Computed values

formula, symmetry, system, measured, functional, remark, result
alpha-Zr, P63/mmc, +2% uniaxial strain along [11-20], "unstrained Zr (α (hexagonal), P63/mmc): a = 3.231, c = 5.148 Å (293 K); unstrained Zr (α, hcp, P63/mmc): density 6.5 g/cm³ (298 K)", DFT-PBE, -, a-axis lattice constant 3.232 Å; c lattice constant 5.142 Å; theoretical density 6.427 g/cc; mean nearest-neighbour (NN) spacing 3.179 Å; minimum first-shell distance around Zr 3.179 Å; distance from zirconium to the furthest atom in its first coordination sphere 3.298 Å
Bi2Te3, R-3m, -, volume 33.95 Å³/atom (diffraction), PET-OMat-S+D3(BJ) (machine-learned potential), -, volume 33.8 A^3/atom
SrGeMoO6, P312, -, -, HSE06@PBE, -, theoretical lowest direct band-gap energy E_dir 3.768 eV
LuNaS2, R-3m, -, "volume 21.49 Å³/atom (293 K, diffraction)", DFT-r2SCAN, -, volume 21.6 A^3/atom
W2TeSe3, -, free-standing 2D crystal, -, optB88-vdW, without LO-TO splitting, maximum zone-center phonon frequency (no LO-TO splitting) 283 cm-1
Ge2ZrSiO6, P4/mmm, -, -, DFT-PBEsol, -, formation energy per atom -1.95 eV per atom
CsNaGeCl6, F-43m, -, -, PET-MAD-S 1.6 (machine-learned potential), -, formation energy per atom -1.49 eV per atom
ScAlN2, P4/mmm, -1% biaxial strain in the (110) plane, -, DFT-PBE, -, a-axis lattice constant 3.058 Å; c lattice constant 4.308 Å; theoretical density 4.121 g/cc; mean nearest-neighbour (NN) spacing 2.144 Å; minimum first-shell distance around N 2.144 Å; distance from nitrogen to the furthest atom in its first coordination sphere 2.180 Å
NbTiN2, P4/mmm, -, -, PET-OMat-S (machine-learned potential), -, volume 10.4 A^3/atom
In2Ga2Se3Te, P3m1, -, -, PBE+D3(BJ), -, G_Hill 16.30 GPa; Hill-averaged Young's modulus 40.89 GPa; elastic stiffness constant C11 70.08 GPa; elastic stiffness constant C12 20.90 GPa; elastic stiffness constant C13 12.81 GPa
WCuO4, P-1, -1.5% biaxial strain parallel to (010), -, CHGNet 0.3.0+D3(BJ) (machine-learned potential), -, strain energy per atom 2.002 meV atom⁻¹; mean in-plane stress (negative in compression) -2.096 GPa
YInO3, P3m1, -, "YInO3 (P63cm): highest zone-centre phonon 611 cm⁻¹ (powder, 295 K, Raman)", DFT-PBEsol, without LO-TO splitting, maximum zone-center phonon frequency (no LO-TO splitting) 501 cm-1
NbTaLi2O6, C2, under uniaxial strain of -2% in the [010] direction, -, DFT-PBEsol, -, strain energy per atom 2.647 meV atom⁻¹; uniaxial stress σ (positive in tension) -3.152 GPa
SnMoSe4, P-3m1, -, -, PBE+D3(BJ), -, theoretical density 6.658 g/cc; mean nearest-neighbour (NN) spacing 2.645 Å; a-axis lattice constant 3.510 Å; c lattice constant 24.80 Å; average distance from the Sn site to its 6 nearest neighbors 2.713 Å
PtSn2Nb2S10, Cm, +1.5% shear strain between [001] and [010], -, PBE+D3(BJ), "doubtful: the cells may differ in a second way, such as a distortion that only some of them made, so their differences needn't come from the stated change", strain energy per atom -0.446 meV atom⁻¹; σ_shear 0.342 GPa
AgRu, P4/mmm, using the RuIr cell parameters, -, DFT-PBEsol, without LO-TO splitting, maximum zone-center phonon frequency (no LO-TO splitting) 289 cm-1
Hf3NbO8, P2/m, under uniaxial strain of +3% in the [010] direction, -, DFT-r2SCAN, doubtful, D(E) averaged from about 0.4 eV below to about 0.4 eV above EF 0.270 states/eV per atom; strain energy per atom 11.60 meV atom⁻¹
AlGaCu2O4, P-3m1, +1% biaxial strain parallel to (0001), -, PBE0, -, theoretical lowest direct band-gap energy E_dir 4.724 eV
tetragonal Cu2BaS2, -, under uniaxial strain of +2% in the [100] direction, -, PET-MAD-S 1.6 (machine-learned potential), without LO-TO splitting, maximum zone-center phonon frequency (no LO-TO splitting) 288 cm-1
Sn2CdO3, C2/m, under uniaxial strain of -1.2% in the [010] direction, -, r2SCAN+D3(BJ)-ATM, -, me* 0.44 m_e
wurtzite BeTe, P63mc, "uniaxially strained by +1.5% along [11-20], zero transverse strain", -, DFT-PBEsol, -, mean nearest-neighbour (NN) spacing 2.434 Å; minimum first-shell distance around Te 2.434 Å; distance from tellurium to the furthest atom in its first coordination sphere 2.445 Å
GaB2N2Sb, Cm, external pressure of 8 GPa, -, LDA+SOC, -, D(E) averaged from about 0.2 eV below to about 0.2 eV above EF 0.263 states/eV per atom
L12 Ga3Sc, -, -, -, DFT-PBE, doubtful, avg. Fermi velocity vF 6.372 10⁵ m/s
TaSSe, P3m1, on the lattice of HfSSe, -, PBE+D3(BJ), without LO-TO splitting, maximum zone-center phonon frequency (no LO-TO splitting) 309 cm-1
Mo3WS4Se4, P3m1, -, -, PBE+D3(BJ), -, me* 0.60 m_e
V7WCN5, Amm2, +5.4% shear strain between [100] and [010], -, DFT-r2SCAN, -, mean nearest-neighbour (NN) spacing 1.977 Å; minimum first-shell distance around C 1.878 Å; distance from carbon to the furthest atom in its first coordination sphere 2.096 Å
CoRb2F5, C2/m, -, -, DFT-r2SCAN, -, largest local magnetic moment (spin contribution) 3.200 μB
In3GaAl2N6, Cm, "+2.4% biaxial strain in the (001) plane, other dimensions held", -, DFT-PBEsol, -, harmonic mean of the directional hole effective masses 0.317 m_e; strain energy per atom 15.82 meV atom⁻¹; mean in-plane stress (negative in compression) 7.908 GPa
wurtzite ZnSe, P63mc, -, "ZnSe (phase not stated): hole mass 0.6 m_e (300 K, zincblende and wurtzite not distinguished)", DFT-r2SCAN, -, harmonic mean of the directional hole effective masses 0.342 m_e
Ga2InP3, P3m1, using the InGa2As3 cell parameters, -, DFT (LDA), -, theoretical electronic band gap 0.21 eV
GeHf2O6, C222, -, -, DFT-PBEsol, -, minimum optical phonon frequency ω_min at the Γ point (imaginary modes negative) -29.19 cm-1
Sr2CuBiO6, Fm-3m, -, -, DFT-PBE, doubtful: it includes the strain energy of another functional's geometry, formation energy per atom -1.51 eV per atom